## Cu$_{2}$Al$_{2}$SeS$_{3}$ in Pm, no. 6
GGA-PBEsol results
volume: 23.0 Å³ per atom

## Ba2Sb in Fm-3m
rSCAN results
volume: 47.2 Å³ per atom

## Sr$_{3}$CaSn$_{2}$O$_{8}$ in Pm, no. 6
GGA-PBEsol results
volume: 14.2 Å³ per atom

## Cu$_{2}$Ga$_{2}$SO$_{3}$ in Cm, no. 8
r²SCAN results
volume: 12.2 Å³ per atom

## NbPd$_{2}$ in I4/mmm, no. 139
GGA-PBEsol results
volume: 15.6 Å³ per atom

## LaZrPO6 in P312
r²SCAN+D3(BJ)-ATM results
volume: 12.7 Å³ per atom

## BiSbSe$_{3}$ in Pmn2$_{1}$, no. 31
SevenNet-0+D3(BJ) (machine-learned potential) results
volume: 26.7 Å³ per atom

## W$_{3}$MoSe$_{2}$Te$_{6}$ in P3m1, no. 156
SCAN+rVV10 results
volume: 24.0 Å³ per atom

## K$_{2}$ScSbTe$_{3}$S in Pm, no. 6, uniaxial [001] strain of +2.4%
GGA-PBEsol results
volume: 31.3 Å³ per atom

## Au2Ga2S3Se in P3m1, at 3 GPa
HSE06+D3(BJ) results
volume: 21.6 Å³ per atom

## Fe$_{3}$Al in Fm$\bar{3}$m, no. 225, (111)-plane biaxial strain: +1.2%
MEAM (force field) results
volume: 12.1 Å³ per atom

## CdO in Fm$\bar{3}$m, no. 225, uniaxial [001] strain of -1.6%
PET-OMat-S (machine-learned potential) results
volume: 13.6 Å³ per atom
experiment: unstrained CdO (Fm-3m): volume = 12.95 Å³/atom (diffraction)

## InGa$_{4}$As$_{5}$ in Imm2, no. 44
GGA-PBEsol results
volume: 23.7 Å³ per atom

## ScNbV$_{2}$P$_{2}$ in I4mm, no. 107
r²SCAN results
volume: 14.6 Å³ per atom

## CsTlLi$_{2}$Sn$_{2}$S$_{4}$ in Cm, no. 8
GGA-PBEsol results
volume: 26.0 Å³ per atom

## CdInAlSe$_{3}$Te in P1, no. 1, uniaxial [100] strain of +2.4%
GGA-PBEsol results
volume: 28.3 Å³ per atom

## KNaTl$_{2}$I$_{4}$ in P2/m, no. 10, uniaxial [100] strain of +1.5%
DFT-LDA results
volume: 37.8 Å³ per atom

## Ag2Zn2AlGaTe6 in P1, at 1.5 GPa
GGA-PBEsol results
volume: 28.4 Å³ per atom

## W4AlGe in I422
r²SCAN+SOC results
volume: 15.2 Å³ per atom

## LaNiAl2 in Cmcm
HISS results
volume: 19.7 Å³ per atom

## CuAuSn in I4/mmm, +1.5% uniaxial strain along [110]
optB88-vdW results
volume: 19.2 Å³ per atom

## AlGaP$_{2}$Te$_{6}$Se$_{2}$ in P1, no. 1
r²SCANh results
volume: 32.3 Å³ per atom

## IrGe$_{2}$ in Pnnm, no. 58
GAM results
volume: 17.9 Å³ per atom

## GaAlSe$_{3}$ in R3c, no. 161
r²SCAN results
volume: 21.0 Å³ per atom

## Hg$_{2}$ZnSeTe$_{2}$ in Imm2, no. 44, 3 GPa
r²SCAN+rVV10+SOC results
volume: 28.6 Å³ per atom

## trigonal Se, (10$\bar{1}$0)-plane biaxial strain: -3%
PBEsol+D3(BJ) results
volume: 21.8 Å³ per atom
experiment: unstrained Se (P3121): volume = 26.10 Å³/atom (diffraction)

## VBiO5 in C2/c
GGA-PBEsol results
volume: 15.9 Å³ per atom

## Li4CuNBrCl in Imm2, +0.5% biaxial strain in the (010) plane
GGA-PBEsol results
volume: 16.2 Å³ per atom

## 2H-MoTe$_{2}$
DFT-LDA results
volume: 24.0 Å³ per atom
experiment: volume = 24.96 Å³/atom (diffraction)

## chalcopyrite AgInS$_{2}$ in I$\bar{4}$2d, no. 122
PET-MAD-S 1.6 (machine-learned potential) results
volume: 24.6 Å³ per atom
experiment: volume = 24.16 Å³/atom (diffraction)

## Ba$_{6}$SrCa$_{2}$Zn$_{3}$ in Cmm2, no. 35
GGA-PBEsol results
volume: 40.3 Å³ per atom

## Pb3MgGeTe5 in R3m
PET-OMat-S (machine-learned potential) results
volume: 31.9 Å³ per atom